DFT results

According to SevenNet-l3i5 (machine-learned potential), Al₈Pt₃Pd [Pm3̄m, cubic] has a v_L (polycrystal) of 4.473 km/s, a polycrystalline transverse sound velocity of 1.318 km/s and a Debye temperature from elastic constants of 172.2 K.

According to PBEsol, Cd₂CuV [P4/mmm, tetragonal] (remark: not the ground state) has a v_L (polycrystal) of 4.187 km/s, a polycrystalline transverse sound velocity of 2.176 km/s and a Debye temperature from elastic constants of 285.2 K.

According to PET-OMAD-S (machine-learned potential), Ca₂C [Fm3̄m, cubic] has a v_L (polycrystal) of 6.046 km/s, a polycrystalline transverse sound velocity of 3.337 km/s and a Debye temperature from elastic constants of 409.6 K.

At the HSE06 level, Cu₃Pt₂Co [Pmmm, orthorhombic] shows a v_L (polycrystal) of 4.335 km/s, a polycrystalline transverse sound velocity of 2.178 km/s and a Debye temperature from elastic constants of 306.9 K.

According to r²SCAN, IrHfSr₂O₆ [C2/m, monoclinic] has a v_L (polycrystal) of 5.540 km/s, a polycrystalline transverse sound velocity of 2.510 km/s and a Debye temperature from elastic constants of 358.8 K.

According to SevenNet-0 (machine-learned potential), V₄N [Pm3̄m, cubic] (in the Mn₄N lattice) has a v_L (polycrystal) of 9.537 km/s, a polycrystalline transverse sound velocity of 3.224 km/s and a Debye temperature from elastic constants of 498.7 K.

At the rVV10 level, TaMnPd6 [P4/mmm] shows a v_L (polycrystal) of 4.914 km/s, a polycrystalline transverse sound velocity of 2.623 km/s and a Debye temperature from elastic constants of 348.8 K.

At the PET-OMat-S (machine-learned potential) level, ZnCoIrTa [F4̄3m, cubic] shows a v_L (polycrystal) of 4.599 km/s, a polycrystalline transverse sound velocity of 2.184 km/s and a Debye temperature from elastic constants of 301.2 K.

At the SevenNet-0 (machine-learned potential) level, ScLu₂O₂ [I4/mmm, tetragonal] (in the Lu₂BiO₂ lattice) shows a v_L (polycrystal) of 2.850 km/s, a polycrystalline transverse sound velocity of 1.701 km/s and a Debye temperature from elastic constants of 207.9 K.

According to MACE-MPA-0 (machine-learned potential), Cr₁₁Si₅ [Pm3̄m, cubic] has a v_L (polycrystal) of 6.587 km/s, a polycrystalline transverse sound velocity of 3.160 km/s and a Debye temperature from elastic constants of 469.4 K.

At the MACE-MPA-0 (machine-learned potential) level, MoCu3Te4 [P-43m] shows a v_L (polycrystal) of 2.768 km/s, a polycrystalline transverse sound velocity of 1.683 km/s and a Debye temperature from elastic constants of 186.2 K.

At the MACE-MPA-0 (machine-learned potential) level, Ta3Ni [Pm-3n] shows a v_L (polycrystal) of 4.296 km/s, a polycrystalline transverse sound velocity of 2.340 km/s and a Debye temperature from elastic constants of 307.5 K.

At the EAM (force field) level, NiPt₇ [Fm3̄m, cubic] shows a v_L (polycrystal) of 4.312 km/s, a polycrystalline transverse sound velocity of 1.899 km/s and a Debye temperature from elastic constants of 261.9 K.

According to PET-OMAD-S (machine-learned potential), PtSbSe [P2₁3, cubic] has a v_L (polycrystal) of 3.776 km/s, a polycrystalline transverse sound velocity of 1.811 km/s and a Debye temperature from elastic constants of 219.2 K.

According to PBEsol, RbV2S2O [P4/mmm] has a v_L (polycrystal) of 5.398 km/s, a polycrystalline transverse sound velocity of 3.188 km/s and a Debye temperature from elastic constants of 402.7 K.

According to PBEsol, SnAuCo₂ [P4/mmm, tetragonal] has a v_L (polycrystal) of 4.735 km/s, a polycrystalline transverse sound velocity of 2.443 km/s and a Debye temperature from elastic constants of 337.6 K.

According to r²SCAN, GaIn₃P₃Sb [Amm2, orthorhombic] has a v_L (polycrystal) of 4.706 km/s, a polycrystalline transverse sound velocity of 2.628 km/s and a Debye temperature from elastic constants of 292.3 K.

At the PET-MAD-S 1.6 (machine-learned potential) level, CdAuY₂ [Fm3̄m, cubic] shows a v_L (polycrystal) of 3.565 km/s, a polycrystalline transverse sound velocity of 1.790 km/s and a Debye temperature from elastic constants of 206.2 K.

According to SevenNet-l3i5 (machine-learned potential), sodalite-type Al₆Sr₄O₁₂S has a v_L (polycrystal) of 6.528 km/s, a polycrystalline transverse sound velocity of 3.255 km/s and a Debye temperature from elastic constants of 416.8 K.

According to PBEsol, AlB2-type MnB2 [P6/mmm] (remark: not the ground state) has a v_L (polycrystal) of 9.617 km/s, a polycrystalline transverse sound velocity of 5.685 km/s and a Debye temperature from elastic constants of 965.0 K. Experiment gives it a Debye temperature of 632 K (calorimetric, low-temperature specific heat).

At the PBEsol level, FeCoPtAu5 [Pmm2] shows a v_L (polycrystal) of 3.747 km/s, a polycrystalline transverse sound velocity of 1.562 km/s and a Debye temperature from elastic constants of 211.3 K.

At the PET-MAD-S 1.6 (machine-learned potential) level, PbBiIn₂Zr₁₂ [Fm3̄, cubic] shows a v_L (polycrystal) of 4.455 km/s, a polycrystalline transverse sound velocity of 2.483 km/s and a Debye temperature from elastic constants of 290.0 K.

According to SevenNet-l3i5 (machine-learned potential), BaZrO3 [Pm-3m] (on the lattice of BaNpO3) has a v_L (polycrystal) of 5.818 km/s, a polycrystalline transverse sound velocity of 3.505 km/s and a Debye temperature from elastic constants of 445.6 K. Experimentally, unstrained BaZrO3 (Pm-3m) has a Debye temperature of 544 K (from elastic constants, ultrasonic pulse echo).

According to PBEsol, Al₈PAs₃Sb₄ [C2, monoclinic] has a v_L (polycrystal) of 5.296 km/s, a polycrystalline transverse sound velocity of 2.959 km/s and a Debye temperature from elastic constants of 333.0 K.